Computed values

A 2D sheet of VW2S3Se3 (constrained to the NbW2S3Se3 lattice) was studied in DFT (PBEsol), where its mean NN distance equals 2.414 Å, its distance between the outermost atomic planes equals 3.375 Å and its average distance from the V site to its 6 nearest neighbors equals 2.419 Å. A sheet of HfVS4 was studied in DFT (PBEsol), where its workfunction equals 5.76 eV. Within Stillinger-Weber (force field), trigonal Zn3SSeTe (P3m1) is found to have a bulk modulus B of 93 GPa. Within DFT (r2SCAN), monoclinic SnSiGe (Cm) (+1.6% (100) biaxial strain) is found to have an elastic strain energy of 5.939 meV atom⁻¹ and a mean in-plane stress σ∥ (positive = tensile) of 2.283 GPa. A 2D sheet of ordered Hg0.5Zn0.5Cl2 was studied in revPBE, where its ionisation energy equals 7.45 eV. tetragonal ThCu2Ge2 (I4/mmm) (constrained to the ThPt2Ge2 lattice) was studied in r2SCAN+SOC, where its calculated band gap Eg equals 0.00 eV. trigonal TiO2 (P3_221) (+0.8% uniaxial deformation along [1-100]) was studied in hybrid DFT (HSE06), where its calculated band gap Eg equals 5.03 eV. Measurements on unstrained TiO2 (phase not stated) find a band gap of 3.0 eV (bulk). Within DFT-LDA, monoclinic ordered Al2S1.5Se1.5 (P2/m) is found to have a calculated band gap Eg of 0.51 eV. Within DFT (PBEsol), tetragonal HfSnSi2O8 (I-4m2) (-0.5% uniaxial deformation along [001]) is found to have a directional harmonic mean hole mass ⟨1/mh*⟩⁻¹ of 2.353 m₀, an elastic strain energy of 0.338 meV atom⁻¹ and a uniaxial stress σ (positive in tension) of -1.864 GPa. CdSiO3 (R32) (on the lattice of ZnSiO3) was studied in HSE06@PBE, where its calculated band gap Eg equals 4.48 eV. In the lab, unstrained CdSiO3 (P21/c) shows a band gap of 5.1 eV (powder, 10 K, synchrotron UV-VUV luminescence excitation edge). Within MACE-MPA-0 (machine-learned potential), Bi3As5 (R3m) (remark: doubtful: it relaxed to a cell whose proportions differ from the given one's by over 8%) is found to have a bulk modulus B of 40 GPa. AgLi7O4 (R-3m) was studied in DFT (PBEsol), where its calculated band gap Eg equals 2.14 eV. monoclinic Rb4Si2GeCS2 (Cm) (+2.4% [100] uniaxial strain, lateral dimensions fixed) was studied in DFT (PBE), where its elastic strain energy equals 1.498 meV atom⁻¹ and its uniaxial stress σ (positive in tension) equals 0.699 GPa. Within hybrid DFT (HSE06), a 2D sheet of GeSSe (+2% in-plane biaxial strain) (remark: doubtful: it includes the strain energy of another functional's geometry) is found to have an elastic strain energy of 18.02 meV atom⁻¹. Within PET-OMat-S (machine-learned potential), delafossite PtCoO2 (-3% uniaxial deformation along [11-20]) is found to have a volume per atom of 10.3 Å³ per atom. rhombohedral ordered Ga0.5Al1.5O3 (R3) (-0.75% (11-20) biaxial strain) was studied in PET-MAD-S 1.6 (machine-learned potential), where its volume per atom equals 8.7 Å³ per atom. monoclinic ordered TiSi0.5Ge0.5 (C2/m) was studied in PET-MAD-S 1.6 (machine-learned potential), where its volume per atom equals 15.2 Å³ per atom. Within rVV10, orthorhombic Ru11Co (Pmm2) is found to have a volume per atom of 13.9 Å³ per atom. Within DFT-LDA, tetragonal Cr2Fe2C (P4/mmm) (remark: doubtful: the average over energy may be far from the value at the Fermi level itself, and can even change the other way) is found to have a density of states within about 0.2 eV of the Fermi energy of 0.898 states/eV per atom. Within DFT (PBEsol), trigonal TaSi5C6 (P3m1) is found to have a volume per atom of 10.9 Å³ per atom. tetragonal Cs3Rb2Br2I3 (I4/mmm) was studied in DFT (PBEsol), where its effective mass of electrons equals 0.35 m₀. Within revPBE, orthorhombic In2O3 (Pnma) is found to have a heat of formation of -1.20 eV/atom. When In2O3 (C-M2O3 type, Ia-3) is measured, the formation enthalpy is -926 kJ/mol (298 K). Within DFT (r2SCAN), wurtzite CdO (P63mc) (+2% biaxial strain in the (0001) plane) is found to have an elastic strain energy of 1.165 meV atom⁻¹ and a mean in-plane stress σ∥ (positive = tensile) of -1.218 GPa. B3PAs2 (Imm2) (+2.4% biaxial strain in the (100) plane) was studied in DFT (r2SCAN), where its min. optical phonon freq. at Γ (imag. as negative) equals 189.1 cm-1. Within r2SCAN+rVV10, trigonal ordered ZnSe0.5Te0.5 (P3m1) is found to have a min. optical phonon freq. at Γ (imag. as negative) of 45.54 cm-1. Pb2LaNbO6 (Fm-3m) was studied in DFT (PBEsol), where its effective mass of electrons equals 0.28 m₀. Within PET-OMat-S (machine-learned potential), trigonal PbSi7C8 (P3m1) is found to have a heat of formation of 0.07 eV/atom. Within GW (G0W0@LDA), InAlN2 (P3m1) is found to have a calculated band gap Eg of 1.90 eV. When Al0.5In0.5N (alloy, wurtzite, P63mc) is measured, the optical gap is 2.56 eV (film, sputtered on sapphire, degenerate n-type 10^20-10^21 cm-3, Burstein-Moss shifted). Within non-SCC DFTB (tight binding), cubic Si5C3 (P-43m) (+3% (001) biaxial strain) is found to have an elastic strain energy of 15.99 meV atom⁻¹ and a mean in-plane stress σ∥ (positive = tensile) of 5.705 GPa. monoclinic Cs3Bi7Se12 (Cm) (+1% uniaxial deformation along [100]) was studied in DFT (PBEsol), where its effective mass of electrons equals 0.20 m₀. tetragonal Mn6Ga2CN (P4/mmm) was studied in PET-OMat-S (machine-learned potential), where its volume per atom equals 10.9 Å³ per atom. tetragonal CaCuO2 (P4/mmm) was studied in MS2, where its density of states within about 0.2 eV of the Fermi energy equals 0.172 states/eV per atom and its average electron speed at the Fermi level equals 6.906 10⁵ m/s.